DFT results

MoWO₆ (space group P4cc), Ta substitutional on W (TaW), 1/4 substitution | DFT-PBEsol (remark: doubtful: the moment doesn't fit the electron count, so bands are partly filled on this k-mesh) | total spin magnetic moment of the cell: 0.538 Bohr magnetons | maximum atom-resolved spin moment: 0.058 Bohr magnetons
ZB InAs | PBE+D3(BJ) | cell volume per atom: 28.4 Å3/atom [lab value: volume 27.79 Å³/atom (diffraction)]
Ga₂CuInO₄ (space group P-6m2) | DFT-PBEsol | length of lattice vector a: 2.982 Å | length of lattice vector c: 12.23 Å
Mg3ZnO4 (space group P4/mmm), (110) surface, 4.3 Å film | PBE+D3(BJ) | ionization potential (IP): 4.90 eV
diamond cubic Si, substitutional Sb (SbSi), 1/32 substitution | DFT-PBEsol | length of lattice vector a: 5.465 Å | doped-site bond distance d_avg, averaged over the 4 nearest neighbours: 2.566 Å | volume change per atom: 1.352 %
SnSi₂ (space group Imma), (100) slab, 6.1 Å film with H-terminated surfaces | DFT-PBEsol | slab thickness between the outermost non-H nuclei: 4.284 Å | minimum interatomic distance excluding H atoms: 2.342 Å
AuBe5-type Ni₅Zr, Mo substitutional on Zr (MoZr), 1/4 substitution | SevenNet-l3i5 (machine-learned potential) | substitutional energy: 2.36 eV
NiPdGeSi (space group Pmn2₁), (100) slab, 10.0 Å thick film | DFT-r2SCAN | calculated bandgap energy: 0.00 eV
LiSbSe2 (space group Cm), (010) surface, 5.7 Å film | DFT-PBE | CBM depth below vacuum: 4.28 eV
SnPbCs₂BrCl₅ (space group I4mm) | AM05 (remark: doubtful: it includes the strain energy of another functional's geometry) | ΔH_mix relative to Cs₂PbSnBr₆ (Fm-3m) and Cs₂PbSnCl₆ (Fm-3m): 1.304 meV atom⁻¹
GaN, slab model of the (110) surface, thickness ≈ 10 Å | r2SCAN+D3(BJ) | CBM depth below vacuum: 3.98 eV
zincblende ZnS, (110) slab, 11.4 Å thick film | PET-OMAD-S (machine-learned potential) | surface energy σ: 0.51 J/m2